DFT results

We ran rev-vdW-DF2 on B3PAs2 in Imm2 (+1.6% biaxial strain in the (100) plane) and found that its calculated smallest direct gap is 1.824 eV.
We ran WC on PtHg2 in P4/mmm (uniaxial strain ε = -3% along [110]) (remark: doubtful) and found that its mean Fermi velocity is 9.004 10⁵ m/s.
When 1T-HfS2 in P-3m1 is calculated with PET-MAD-S 1.6+D3(BJ) (machine-learned potential), the volume is 22.4 Å³ per atom.
Experiment gives Sr2BN2I (P21/m) a volume of 23.97 Å³/atom (diffraction). When Sr2BN2I in R-3m is calculated with BLYP, the volume is 24.8 Å³ per atom.